Formula  Symmetry  System  Functional  Volume per atom [Å³ per atom]  experiment
TaKO<sub>3</sub>  No. 221  uniaxially strained by -3% along [111]  rVV10  12.9  unstrained TaKO3 (Pm-3m): volume 12.69 Å³/atom (298 K, diffraction)